First-principles data

In the lab, KAsF6 (R-3) shows a volume of 14.17 Å³/atom (291 K, diffraction). We ran PET-MAD-S 1.6 (machine-learned potential) on KAsF6 (R-3) and found that its V/N is 13.7 Å³/atom.
When InH2F (P4/mmm) is calculated with DFT-PBE, the E_form is -0.61 eV per atom.
When Hf3ZrS8 (I-42m) is calculated with DFT-PBE (remark: doubtful: it includes the strain energy of another functional's geometry), the E_form is -1.49 eV per atom.
Measurements on unstrained Li2SrTa2O7 (I4/mmm) find a band gap of 3.9 eV (powder, diffuse reflectance). We ran DFT-PBEsol on layered perovskite Li2SrTa2O7 (I4/mmm) ([001] axis strained uniaxially by +1.5%) and found that its computed band gap is 2.10 eV.
We ran DFT (LDA) on a freestanding sheet of ScTeCl and found that its ionisation energy is 7.03 eV.
When Al6PAs2Sb3 (Pm) is calculated with RPBE, the directionally averaged hole effective mass (harmonic mean) is 0.233 m₀.
As measured, Ti (P63/mmc) at ambient pressure has a volume of 17.64 Å³/atom (diffraction). We ran DFT-PBE on Ti (P6/mmm) (at 4 GPa) and found that its V/N is 16.5 Å³/atom.
We ran rSCAN on ordered Sn0.25Ge0.75Se (Pm) and found that its computed lowest direct bandgap is 1.023 eV.
When hexagonal LiIO3 ((0001) in-plane biaxial strain of -2%) is calculated with DFT-PBE, the E_strained − E_unstrained is 4.196 meV/atom and the average in-plane normal stress (+ tensile, − compressive) is -2.193 GPa.
We ran DFT-PBEsol on AgAl (P-6m2) and found that its E_form is -0.08 eV per atom.
When YSi2TaO8 (I-4m2) is calculated with DFT-PBEsol, the c13 is 137.7 GPa, the c33 is 486.2 GPa, the c44 is 93.97 GPa, the Poisson's ratio from the Hill-averaged bulk and shear moduli is 0.302, the speed of sound (longitudinal, polycrystalline) is 7.785 km s⁻¹ and the transverse wave speed cT in a polycrystalline solid is 4.149 km s⁻¹.
When a freestanding sheet of YCl (isotropic in-plane strain of -1.2%) is calculated with PBEsol+SOC, the work function is 4.79 eV.
When SnReS4 (P-6m2) is calculated with r2SCAN+rVV10, the E_form is -0.29 eV per atom.
We ran rev-vdW-DF2 on ScB2P3 (Cmcm) and found that its DOS near EF (about ±0.4 eV) is 0.267 states/eV per atom.
When Pb3HfNb2O9 (Cmmm) (+2.4% (001) biaxial strain, out-of-plane dimension fixed) is calculated with DFT (r2SCAN), the mean distance to the closest neighbouring atom is 2.227 Å, the minimum first-shell distance around Hf is 2.038 Å and the distance from Hf to its farthest first-shell neighbor is 2.115 Å.
When ordered In0.4Ga0.6Sb0.4As0.6 (Imm2) is calculated with PET-OMAD-S (machine-learned potential), the V/N is 27.2 Å³/atom.